Calculations on MgPt₃ in No. 194 with DFT-r2SCAN yield an E_form of -0.6 eV/atom. As measured, MgPt3 (Pm-3m) has a formation enthalpy of -178 kJ/mol (powder, 298 K, solution calorimetry in tin).

Calculations on CaBe₂As₂ in No. 139 with r²SCAN+rVV10 yield an E_form of -0.7 eV/atom.

Calculations on Pd₆Cu₃Al in No. 11 with DFT-r2SCAN yield an E_form of -0.3 eV/atom.

Calculations on copper(I) telluride in No. 164 with DFT-r2SCAN yield an E_form of 0.0 eV/atom. Measurements on Cu2Te (phase not stated) find a formation enthalpy of -10 kcal/mol (298 K).

Calculations on zinc silicate in No. 122 with HSEsol yield an E_form of -2.2 eV/atom. Measurements on Zn2SiO4 (R-3) find a formation enthalpy of -1636.7 kJ/mol, or -2.4233 eV/atom (298 K).

Calculations on VAl in P4/mmm with DFT-r2SCAN yield an E_form of -0.3 eV/atom.

With DFT-r2SCAN, we obtain for double perovskite Ba₂InSbO₆ an E_form of -2.4 eV/atom.

Calculations on strontium monogermanide in No. 19 with DFT-r2SCAN yield an E_form of -0.7 eV/atom.

With BEEF-vdW, we obtain for ErScNi in No. 6 an E_form of -0.3 eV/atom.

Calculations on LaY2SbN in Cmcm with DFT-r2SCAN yield an E_form of -1.2 eV/atom.

With DFT-r2SCAN, we obtain for V₁₆N₁₇ in No. 187 an E_form of -1.3 eV/atom.

With r²SCAN+rVV10, we obtain for marcasite-type RuTe2 in Pnnm an E_form of -0.4 eV/atom. Experimentally, RuTe2 (pyrite type, Pa-3) has a formation enthalpy of -179 kJ/mol (298 K).

Calculations on MgZrSb in P4/nmm with r²SCAN+rVV10 yield an E_form of -0.6 eV/atom.

Calculations on TlLa₁₁Nb₄O₂₈ in No. 6 with DFT-HSE06 yield an E_form of -3.2 eV/atom.

With r²SCAN+rVV10, we obtain for PtAu2 in P-3m1 an E_form of 0.0 eV/atom.

With r²SCAN+rVV10, we obtain for Zn₃Se₂S in No. 156 an E_form of -0.9 eV/atom.